Computed values

Sb_As (site 4 of 4) in GaAl₄PAs₄ in P1 (1-in-12 replacement) was studied in r²SCAN, where its cell length a equals 4.007 angstrom, its b equals 5.664 angstrom, its lattice parameter c equals 10.60 angstrom, its average bond length at the dopant site (4 nearest neighbors) equals 2.607 angstrom and its relative change in mean atomic volume equals 1.742 %.
As measured, ReCl3 (R-3m) has a = 10.27, c = 20.37 Å. ReCl3 in R-3m was studied in r²SCAN+rVV10, where its cell length a equals 10.21 angstrom and its lattice parameter c equals 20.30 angstrom.
Ni_Pd (next to 4 Cu, 5 Pd and 3 Y) in Y₂Pd₅Cu₅ intermetallic in Pmmm (1-in-10 replacement) was studied in r²SCAN, where its cell length a equals 4.284 angstrom, its b equals 4.983 angstrom, its lattice parameter c equals 8.896 angstrom, its average bond length at the dopant site (12 nearest neighbors) equals 2.735 angstrom and its relative change in mean atomic volume equals -1.366 %.
Pt₄Pd₄Zn intermetallic in I4/mmm was studied in r²SCAN, where its cell length a equals 8.268 angstrom, its lattice parameter c equals 3.936 angstrom, its density equals 15.70 g/cm^3, its mean nearest-neighbor separation equals 2.719 angstrom and its closest atom–atom distance equals 2.712 angstrom.
Within r²SCAN, the scandium indium gallium nitride Sc₅In₂GaN₈ in Cm is found to have a cell length a of 20.71 angstrom, a b of 3.205 angstrom and a lattice parameter c of 5.546 angstrom.
Zn_Al in BaMg₅Al₂ intermetallic in Immm (1-in-16 replacement) was studied in r²SCAN, where its cell length a equals 4.591 angstrom, its b equals 8.325 angstrom, its lattice parameter c equals 10.98 angstrom, its average bond length at the dopant site (7 nearest neighbors) equals 2.841 angstrom and its relative change in mean atomic volume equals -0.300 %.
Measurements on TbAl2 (Fd-3m) find a = 7.867 Å (powder). MgCu2-type terbium dialuminide was studied in GGA-PBEsol, where its cell length a equals 7.775 angstrom.
Within r²SCAN, Pb_Sb (5-fold site) in lanthanum zirconium rhodium antimonide La₂ZrRh₄Sb₃ in P4̄m2 (1-in-9 replacement) is found to have a cell length a of 4.413 angstrom, a lattice parameter c of 11.20 angstrom, an average bond length at the dopant site (5 nearest neighbors) of 2.716 angstrom and a relative change in mean atomic volume of 0.624 %.
Within r²SCAN+rVV10, Pt_Hf in 1T-hafnium disulphide in P3̄m1 (1-in-9 replacement) is found to have a cell length a of 3.605 angstrom, a lattice parameter c of 5.888 angstrom, an average bond length at the dopant site (6 nearest neighbors) of 2.434 angstrom and a relative change in mean atomic volume of -1.276 %.
Within HSE, Cd4HgSTe4 in R3m is found to have a cell length a of 4.548 angstrom, a lattice parameter c of 55.70 angstrom, a density of 5.955 g/cm^3, a mean nearest-neighbor separation of 2.750 angstrom and a closest atom–atom distance of 2.550 angstrom.
Ag₇Al₃ intermetallic in Pm was studied in r²SCAN, where its cell length a equals 4.043 angstrom, its b equals 4.052 angstrom and its lattice parameter c equals 10.35 angstrom.
Te_Br (next to 3 Mn) in a sheet of lead manganese bromide PbMn₂Br₆ (1-in-18 replacement) was studied in r²SCAN, where its cell length a equals 3.989 angstrom, its b equals 21.45 angstrom, its thickness excluding van der Waals radii equals 3.380 angstrom, its average bond length at the dopant site (3 nearest neighbors) equals 2.779 angstrom and its change in the in-plane area per atom equals -0.260 %.